Within r2SCAN+U, orthorhombic CrGeO4 (Cmmm) is found to have a largest atom-resolved magnetic moment of 1.91 Bohr magnetons, a magnetization of 0.41 T, an unsigned degree of spin polarisation at EF of 100 % and an energy of the lowest non-ferromagnetic order relative to the ferromagnetic state of 23 meV per magnetic atom.
Within a learned potential, quasi-harmonic to first order, on a structure that the potential relaxed and DFT didn't, orthorhombic ZrGe2 (Cmcm) is found to have an average linear thermal expansion coefficient at room temperature (machine-learning potential) of 9.8 ppm/K, an average linear CTE (300–1000 K, MLIP) of 10.2 ppm/K, a MLIP-predicted mode-averaged Gruneisen parameter at room temperature of 1.57, an αV KT (300 K, ML potential) of 3.42 MPa/K, a MLIP-predicted coefficient of thermal expansion αa at room temperature of 11.5 ppm/K and a coefficient of thermal expansion in the b direction at room temperature calculated with a machine learning interatomic potential of 6.6 ppm/K.
hexagonal YNiIn (P-62m) was studied in DFT-r2SCAN, where its computed bandgap energy equals 0.00 eV.
orthorhombic CuCrVS4 (Imma) was studied in r2SCAN, for the best-conducting or the mean polarisation (remark: above a zero of ε1 at 1.09 eV that is too damped to count), where its lowest plasmon resonance energy (max-conductivity or avg. polarization) equals 20.92 eV.
rhombohedral Ca2Rh3Ge (R-3m) was studied in DFT-r2SCAN, where its modulus of elasticity in shear equals 52 GPa and its Young's modulus of elasticity equals 137 GPa.
Within r2SCAN+rVV10, triclinic In5Te (P-1) (non-spin-polarized) is found to have a formation enthalpy of -0.11 eV/atom.
Within isotropic Eliashberg theory in r2SCAN, monoclinic Sc3NiSi3 (C2/m) is found to have a Tc from the isotropic Eliashberg equations using r2SCAN with any SOC correction applied of 0.0 K.
Within Boltzmann equation in r2SCAN, CuMgInTe3 (Cc) (temperature: 300, grain: 20) is found to have a Tr(κL)/3 at room temperature from DFT (r2SCAN) and the Boltzmann transport equation of 5.44 W/m·K, a r2SCAN BTE phonon thermal conductivity κph in the direction of poorest heat conduction at room temperature of 4.90 W/m·K, a κph anisotropy ratio (max/min, 300 K, r2SCAN-BTE) of 1.18, a r2SCAN BTE mode-averaged phonon linewidth normalized by frequency at room temperature of 1.42 %, an off-diagonal share of the lattice thermal conductivity at room temperature from r2SCAN Boltzmann transport of 1.40 % and an average lattice thermal conductivity at room temperature for a grain size of 20 nm (r2SCAN) of 1.32 W/m·K.
Within DFT-r2SCAN, rock-salt CaTe (Fm-3m) is found to have a formation enthalpy of -1.93 eV/atom. In experiments on CaTe (Fm-3m), the formation enthalpy is -65 kcal/mol (NaCl type, 298 K).
Within G0W0 with the Bethe-Salpeter equation (from r2SCAN), La2Zn2O5 (Pnma) is found to have a computed optical bandgap at the G0W0/BSE level of 3.61 eV, a G0W0-BSE energy of the first direct exciton of 3.61 eV and a computed exciton binding energy Eb accounted for in the optical band gap of 0.22 eV.
monoclinic InGa2Sb3 (Cc) was studied in r2SCAN+rVV10, where its modulus of elasticity in shear equals 30 GPa and its Young's modulus of elasticity equals 75 GPa.
Within DFT-r2SCAN, hexagonal Zr6FeBi2 (P-62m) is found to have a formation enthalpy of -0.34 eV/atom.
rhombohedral CdInSbTe (R3m) was studied in Boltzmann equation in the hybrid HSE06, where its coherence fraction κC/κL at room temperature (HSE06, BTE) equals 0.77 %, its lattice thermal conductivity anisotropy ratio κ_max/κ_min at room temperature (BTE, HSE06) equals 1.09, its lattice contribution to the thermal conductivity at room temperature, minimized over direction (Boltzmann equation, HSE06 hybrid functional) equals 6.19 W/m·K, its mode-averaged relative phonon linewidth ⟨Γ/ω⟩ (HSE06 + BTE, 300 K) equals 1.38 % and its κl,avg (HSE06, T = 300 K) equals 6.5 W/m·K.
orthorhombic Mg2ZnGa3 (Cmcm) was studied in Meep, on r2SCAN, where its wire-grid polarizer extinction ratio at 248 nm equals 17.7 dB and its wire-grid transmittance T at λ = 248 nm equals 60 %.
Within BSE on r2SCAN, orthorhombic Cd(NH2)I (Pmma) is found to have a N K-edge XLD of 6.53 Mb and a Bethe-Salpeter exciton binding energy Eb of the first N 1s absorption peak of 0.5 eV.
monoclinic CsNaZnTe2 (C2/c) was studied in DD-r2SCANH with spin-orbit coupling, where its computed bandgap energy equals 3.30 eV.
orthorhombic Ba2MgTiO5 (Ima2) was studied in r2SCAN+U (remark: without LO-TO splitting), where its highest Γ-point phonon frequency equals 754 cm^-1.
tetragonal Hg3BeS4 (I-42m) was studied in r2SCAN+rVV10, where its formation enthalpy equals -0.44 eV/atom.
3R-ZrCl2 (R3m) was studied in strained cells' levels (r2SCAN, without spin-orbit coupling), where its deformation potential constant for holes equals 0.7 eV.
cubic Dy2V2O7 (Fd-3m) was studied in DFT-r2SCAN, where its photon-energy span of the hyperbolic band equals 0.00 eV, its C* (CIE L*C*h) equals 3, its lightness L* equals 55, its colour coordinate a* equals -3, its color coordinate b* equals -2 and its solar absorptance αs (flat surface) equals 79 %.
Within r2SCAN+rVV10, orthorhombic TlSn2Se3 (Immm) is found to have a modulus of elasticity in shear of 17 GPa and a Young's modulus of elasticity of 46 GPa.
monoclinic Ba2ZnO3 (C2/c) was studied in DFT-r2SCAN, where its r2SCAN-BTE κl ∥ a at room temperature equals 1.82 W/m·K, its κ_lat,b (300 K, BTE, r2SCAN) equals 1.85 W/m·K, its κph ∥ c (300 K, BTE, r2SCAN) equals 2.15 W/m·K, its phonon mean-free-path at a normalised accumulated thermal conductivity of 0.5 at room temperature (Peierls–Boltzmann equation, r²SCAN) equals 31.2 nm, its directionally averaged lattice thermal conductivity κl at room temperature for a monoisotopic composition (Peierls–Boltzmann equation, r2SCAN) equals 1.94 W/m·K and its four-phonon scattering rate of heat-carrying phonons normalized to their total rate at room temperature (Boltzmann equation, r2SCAN functional) equals 9.0 %.
monoclinic YSc3O6 (P21/m) was studied in DFT-r2SCAN, where its computed Kane energy parameter of the lowest vertical band-to-band transition equals 0.00 eV.
Within DFT-HSE06, K2Cu2ThS4 (C2/m) is found to have a computed lowest direct bandgap of 1.90 eV. Experiment gives it a band gap of 2.17 eV (optical measurement).
orthorhombic Y4SiTe3 (Cmmm) was studied in DFT-r2SCAN, where its photon-energy span of the hyperbolic band equals 0.00 eV, its C* (CIE L*C*h) equals 7, its lightness L* equals 63, its colour coordinate a* equals -2, its color coordinate b* equals 6 and its lowest principal plasma energy equals 3.22 eV.
Within DFT-HSE06, rhombohedral Cd4ZnSe5 (R3m) is found to have a computed lowest direct bandgap of 1.54 eV.
A (100)-oriented surface of zinc blende CuCl (F-43m) was studied in DFT-r2SCAN, where its surface energy equals 0.11 J/m2.
Within DFT-r2SCAN, monoclinic Bi2O2(C4O4) (C2/m) is found to have a cell volume per atom of 14.1 Å³ per atom.
Within r2SCAN+rVV10, monoclinic Na2MnO3 (C2/m) is found to have a bulk elastic modulus of 120 GPa.
Y8InSe4 (I4/m) was studied in DFT-r2SCAN, where its modulus of elasticity in shear equals 33 GPa and its Young's modulus of elasticity equals 85 GPa.
Within ensemble Monte Carlo (on r2SCAN's valleys corrected by HSE06), stannite Ag2ZnSnS4 is found to have an electron drift velocity reduction from E_peak to 2E_peak of 24 %, a maximum of the electron velocity–field curve of 1.69 10⁷ cm/s, an electric field to reach 90% of the maximum electron drift velocity of 30 kV/cm, an electron mobility parallel to the electric field (Monte Carlo) of 770 cm²/(V s), a field strength at which the electron drift velocity vd peaks of 43 kV/cm and an average electron energy at 100 kV/cm of 0.523 eV.
Within DFT-r2SCAN, tetragonal Zr2Zn (I4/mmm) is found to have a photon-energy span of the hyperbolic band of 0.00 eV, a C* (CIE L*C*h) of 1, a lightness L* of 79, a colour coordinate a* of 1, a color coordinate b* of 0.0 and a lowest principal plasma energy of 3.63 eV.